First-principles data

1. Hg<sub>4</sub>Cd<sub>3</sub>MgTe<sub>8</sub> (Pm, #6), neutral cadmium vacancy (V<sub>Cd</sub>) (site 3 of 3), 32-atom host supercell: HSE06 calculated largest spacing between adjacent energy levels near the Fermi level 0.855 eV
2. magnesium orthosilicate (P-3m1, #164), iridium dopant on a magnesium site (Ir<sub>Mg</sub>) (site 1 of 2), on 1 of 12 sublattice sites: HSE12 (remark: doubtful) calculated largest spacing between adjacent energy levels near the Fermi level 2.744 eV [measured: undoped Mg2SiO4 (forsterite, Pnma): band gap = 7.8 eV]
3. CdC<sub>4</sub>N<sub>2</sub>H<sub>4</sub>Cl<sub>2</sub> (C2/m, #12): GW (G₀W₀@r2SCAN) calculated largest spacing between adjacent energy levels near the Fermi level 5.311 eV, calculated E<sub>gap</sub> (HOMO-LUMO) 5.311 eV
4. indium vanadate-I, titanium dopant on an indium site (Ti<sub>In</sub>) (site 2 of 2), on 1 of 4 sublattice sites: optB88-vdW (remark: doubtful) calculated largest spacing between adjacent energy levels near the Fermi level 2.426 eV
5. NiGa2O4 (Imma), F substituting for O (next to 3 Ga and 1 Ni), 1 in 16: HISS (remark: not the ground state; doubtful: the moment doesn't fit the electron count, so bands are partly filled on this k-mesh) calculated largest spacing between adjacent energy levels near the Fermi level 3.638 eV, calculated E<sub>gap</sub> (HOMO-LUMO) 0.000 eV, total spin magnetic moment of the cell 7.75 μB, largest on-site spin moment 1.753 μB [measured: NiGa2O4 (alloy, Fd-3m): band gap = 3.8 eV (film, spectroscopic ellipsometry)]
6. AlIn<sub>2</sub>PAs<sub>2</sub> (I-4m2, #119): HSE06 calculated largest spacing between adjacent energy levels near the Fermi level 1.459 eV, calculated E<sub>gap</sub> (HOMO-LUMO) 1.459 eV
7. AlSc<sub>7</sub>N<sub>8</sub> (P2/m, #10), neutral nitrogen vacancy (V<sub>N</sub>) (site 1 of 4), 32-atom host supercell: PBEsol calculated largest spacing between adjacent energy levels near the Fermi level 0.286 eV, calculated E<sub>gap</sub> (HOMO-LUMO) 0.000 eV
8. Ge3SiC4 (P-6m2), neutral Si vacancy, 32-atom cell: r2SCAN+D3(BJ) calculated largest spacing between adjacent energy levels near the Fermi level 0.560 eV, calculated E<sub>gap</sub> (HOMO-LUMO) 0.149 eV
9. Ag<sub>2</sub>GeS<sub>3</sub> (Cm, #8), lead dopant on a silver site (Pb<sub>Ag</sub>), on 1 of 12 sublattice sites: HSE06 (remark: doubtful: a missing or small moment may come from starting with too little spin, or none) calculated largest spacing between adjacent energy levels near the Fermi level 1.034 eV, calculated E<sub>gap</sub> (HOMO-LUMO) 0.000 eV [measured: undoped Ag2GeS3 (Cmc21): band gap = 2.04 eV (powder, UV-vis diffuse reflectance)]
10. SnBa<sub>2</sub>Te<sub>3</sub> (P-3m1, #164): HISS calculated largest spacing between adjacent energy levels near the Fermi level 2.082 eV, calculated E<sub>gap</sub> (HOMO-LUMO) 2.082 eV
11. SiGe (Pnnm), Sb substituting for Ge, 1 in 16: HSE06 calculated largest spacing between adjacent energy levels near the Fermi level 1.064 eV, calculated E<sub>gap</sub> (HOMO-LUMO) 0.000 eV [measured: Si0.5Ge0.5 (alloy, amorphous): optical gap = 1.45 eV (film, hydrogenated a-Si,Ge:H, about 50 at.% Ge, glow discharge, Tauc plot)]
12. orthorhombic lanthanum tantalate, molybdenum dopant on a lanthanum site (Mo<sub>La</sub>), on 1 of 4 sublattice sites: B3PW91 (remark: doubtful) calculated largest spacing between adjacent energy levels near the Fermi level 2.389 eV
13. γ-indium monoselenide, tungsten dopant on an indium site (W<sub>In</sub>) (site 2 of 2), on 1 of 14 sublattice sites: HSE06+D3(BJ) (remark: doubtful: the moment doesn't fit the electron count, so bands are partly filled on this k-mesh) calculated largest spacing between adjacent energy levels near the Fermi level 0.746 eV, calculated E<sub>gap</sub> (HOMO-LUMO) 0.000 eV, total spin magnetic moment of the cell 1.25 μB, largest on-site spin moment 1.006 μB [measured: undoped InSe (layered bulk crystal, polytype not specified, R3m): band gap = 1.35 eV (optical transmission)]
14. ZnAuCsSe<sub>2</sub> (C2/m, #12): r2SCAN calculated largest spacing between adjacent energy levels near the Fermi level 2.236 eV, calculated E<sub>gap</sub> (HOMO-LUMO) 2.236 eV
15. CsAuSe2S (C2/c), neutral S vacancy, 30-atom cell: HSE06 calculated largest spacing between adjacent energy levels near the Fermi level 2.091 eV, calculated E<sub>gap</sub> (HOMO-LUMO) 2.091 eV
16. ZnCd<sub>3</sub>S<sub>4</sub> (Amm2, #38), neutral sulfur vacancy (V<sub>S</sub>) (next to 2 Cd and 2 Zn), 32-atom host supercell: PBEsol calculated largest spacing between adjacent energy levels near the Fermi level 1.220 eV, calculated E<sub>gap</sub> (HOMO-LUMO) 1.220 eV
17. GaCd<sub>2</sub>AgS<sub>4</sub> (Pmn2<sub>1</sub>, #31): r2SCAN+D4 calculated largest spacing between adjacent energy levels near the Fermi level 1.620 eV, calculated E<sub>gap</sub> (HOMO-LUMO) 1.620 eV [measured: band gap = 2.15 eV (300 K)]
18. B5P2AsSb2 (C2), Se substituting for Sb, 1 in 8: PBEsol calculated largest spacing between adjacent energy levels near the Fermi level 0.919 eV, calculated E<sub>gap</sub> (HOMO-LUMO) 0.000 eV
19. GeSiO<sub>4</sub> (Pc, #7), neutral oxygen vacancy (V<sub>O</sub>) (site 4 of 4), 24-atom host supercell: mBJ calculated largest spacing between adjacent energy levels near the Fermi level 6.352 eV, calculated E<sub>gap</sub> (HOMO-LUMO) 6.352 eV
20. AuRbI<sub>4</sub>O<sub>12</sub> (C2, #5), neutral native oxygen interstitial (O<sub>i</sub>), 36-atom host supercell: DD-PBE0 calculated largest spacing between adjacent energy levels near the Fermi level 3.594 eV, calculated E<sub>gap</sub> (HOMO-LUMO) 3.594 eV [measured: undoped AuRbI4O12 (C2): band gap = 2.5 eV]
21. beta′-MoO3 (P21/c), Lu substituting for Mo (site 1 of 2), 1 in 8: HSE06 (remark: doubtful) calculated largest spacing between adjacent energy levels near the Fermi level 1.925 eV [measured: undoped MoO3 (α, orthorhombic): band gap = 3.0 eV (bulk, approximate value)]
22. GaAgSeTe (I2<sub>1</sub>2<sub>1</sub>2<sub>1</sub>, #24), tin dopant on a gallium site (Sn<sub>Ga</sub>), on 1 of 8 sublattice sites: HSE06 calculated largest spacing between adjacent energy levels near the Fermi level 0.716 eV, calculated E<sub>gap</sub> (HOMO-LUMO) 0.000 eV
23. Y<sub>2</sub>C<sub>3</sub>N<sub>6</sub> (C2/m, #12), germanium dopant on a carbon site (Ge<sub>C</sub>) (site 1 of 2), on 1 of 9 sublattice sites: r2SCAN calculated largest spacing between adjacent energy levels near the Fermi level 2.926 eV, calculated E<sub>gap</sub> (HOMO-LUMO) 2.926 eV
24. Sn<sub>2</sub>CdBeAs<sub>4</sub> (I-42m, #121): PBE0 calculated largest spacing between adjacent energy levels near the Fermi level 1.371 eV, calculated E<sub>gap</sub> (HOMO-LUMO) 1.371 eV